DFT results

When K2RbBi [Fm-3m] is calculated with PBE+D3 (remark: doubtful: the cell and its end members may not have kept one structure), the formation energy referenced to the Fm-3m phases of Rb3Bi and K3Bi is -22.13 meV per atom.
We ran PET-MAD-S 1.6 (machine-learned potential) on orthorhombic SnSi2CGe2 [No. 44] and found that its K0 is 92 GPa.
When a neutral Ge-on-Si antisite (site 3 of 3) in Sn2GeSi3N8 [Pm] (28-atom cell, from the pure elements) is calculated with SevenNet-0 (machine-learned potential), the formation energy is 2.18 eV.
We ran MACE-MPA-0 (machine-learned potential) on the neutral Y vacancy (V_Y) (7-fold site) in rhombohedral Sc4Y2O9 [No. 146] (60-atom cell, from the pure elements) and found that its formation energy is 9.06 eV.
When a (001)-oriented monoclinic La2SO6 surface [No. 15] (8.1 Å film) is calculated with DFT (PBE), the mean nearest-neighbour (NN) spacing is 1.841 Å, the geometric slab thickness excluding atomic radii is 6.558 Å and the minimum nearest-neighbour distance is 1.480 Å.
We ran DFT (PBE) on neutral N in an interstitial position (N_i) in marcasite-type ruthenium diantimonide (under +0.8% of biaxial strain in the (001) plane, 24-atom cell) and found that its theoretical widest DOS gap near the Fermi level EF is 0.275 eV and its theoretical HOMO-LUMO energy gap ΔEHL is 0.000 eV. Experiment gives undoped RuSb2 (orthorhombic marcasite-type, Pnnm) a band gap of 0.29 eV (single crystal, electrical resistivity).
We ran PET-OMat-S (machine-learned potential) on the neutral In vacancy (V_In) (next to 4 P) in orthorhombic In2AlP2Sb [No. 44] (30-atom cell, from the pure elements) and found that its formation energy is 3.32 eV.
We ran rev-vdW-DF2 on Mo4S5SeTe2 [P3m1] and found that its unit-cell parameter a is 3.273 Å and its unit-cell parameter c is 25.67 Å.
When a (001) thin film of nickel(II) oxide (NiO) (about 8 Å thick) is calculated with WC (remark: not the ground state), the theoretical bandgap energy is 0.00 eV.
We ran DFT-LDA on a (10-10)-oriented rhombohedral ZrTiN2 surface [No. 166] (4.5 Å film) and found that its density of states N(E) averaged over approximately EF ± 0.2 eV is 0.498 states/eV per atom.
When a Pb dopant on a Sc site (Pb_Sc) (site 1 of 2) in monoclinic Sc3In2N5 [No. 12] (1 in 9) is calculated with DFT (PBE) (remark: doubtful), the cell spin magnetic moment is 0.926 μ_B.
When the (11-20) surface of ScInAlN3 [P3m1] (9.4 Å film) is calculated with DFT (PBEsol), the conduction band minimum below the vacuum level is 3.87 eV.